Formula; Space group; System; experimental value; Method; Remark; Result
Zn6MgO7; Imm2; O(i)×, 28-atom supercell; -; SCAN+rVV10; -; "computed max. energy gap near EF 1.494 eV; computed HOMO-LUMO gap 1.494 eV"
PbSr4O5; I4; V(O)× (5-fold site), 40-atom supercell; -; HSE12; -; "computed max. energy gap near EF 2.350 eV; computed HOMO-LUMO gap 2.350 eV"
OsRbCsO4; I-4; Ca(Rb), sublattice concentration 1/4; -; HSE06 hybrid DFT; doubtful: the run may have ended in a false, metastable or unconverged electronic or spin state; "computed max. energy gap near EF 1.902 eV; computed HOMO-LUMO gap 0.402 eV"
Sr3BSbO3; P63/mmc; Ge substituting for Sb, 1 in 6; -; sX-LDA; -; "computed max. energy gap near EF 1.572 eV; computed HOMO-LUMO gap 0.152 eV; cell spin magnetic moment 1 μB; largest local magnetic moment (spin contribution) 0.286 μB"
wolframite-type TaGaO4; -; Na(Ta), sublattice concentration 1/8; undoped TaGaO4 (P2/c): band gap = 4.61 eV (powder, diffuse reflectance); DFT-LDA; -; "computed max. energy gap near EF 3.047 eV; computed HOMO-LUMO gap 0.000 eV"
Zn4Hg2S3Se3; P1; Bi(S) (site 2 of 3), sublattice concentration 1/6; -; HSE06 hybrid DFT; -; "computed max. energy gap near EF 0.406 eV; computed HOMO-LUMO gap 0.000 eV"
Bi2CdK4; R-3m; V(Bi)×, 28-atom supercell; -; HSE06 hybrid DFT; -; "computed max. energy gap near EF 0.833 eV; cell spin magnetic moment 1 μB; largest local magnetic moment (spin contribution) 0.051 μB"
ordered CsNa0.5Li1.5As; Pm; -; -; vdW-DF-cx; -; "computed max. energy gap near EF 0.527 eV; computed HOMO-LUMO gap 0.527 eV"